| Formula | Symmetry | Case | Method | Mean atomic volume [Å³ per atom] | experiment |
|---|---|---|---|---|---|
| GaIn4As2Sb3 | I-4m2 | +3% uniaxial strain along [100] | DFT (PBEsol) | 31.1 | - |
| Ca2GaPd6 | No. 12 | -2% uniaxial strain parallel to [100] | DFT (PBEsol) | 17.5 | - |
| Cu3As (copper(I) arsenide) | No. 223 | - | SevenNet-0 (machine-learned potential) | 13.3 | Cu3As (P-3c1): volume = 13.48 Å³/atom (diffraction) |
| cubic perovskite NbO3Sr | - | (111) biaxial strain, ε = -0.8% | r2SCAN meta-GGA | 13.1 | unstrained NbO3Sr (Pnma): volume = 13.07 Å³/atom (diffraction) |
| AuGeLiZn2 | No. 107 | - | r2SCAN meta-GGA | 17.4 | - |
| AgSbSe | Pnma | +0.8% uniaxial strain along [001] | DFT (PBEsol) | 28.5 | - |
| PtV4 | No. 69 | external pressure of 12 GPa | HSE06 hybrid DFT | 12.9 | - |
| C5H3BrN2Se2 | No. 1 | external pressure of 4 GPa | optB88-vdW | 12.6 | - |
| C12H14N2O2Te4 | No. 14 | - | r²SCAN+D3(BJ) | 12.8 | - |
| HfNbCoSi2 | C2/m | +1.5% biaxial strain in the (010) plane | DFT (PBEsol) | 14.7 | - |
| Y6PdIn2 | P-62m | - | r2SCAN meta-GGA | 28.3 | - |
| N2O (dinitrogen oxide) | No. 62 | - | r²SCAN+D3(BJ) | 14.4 | - |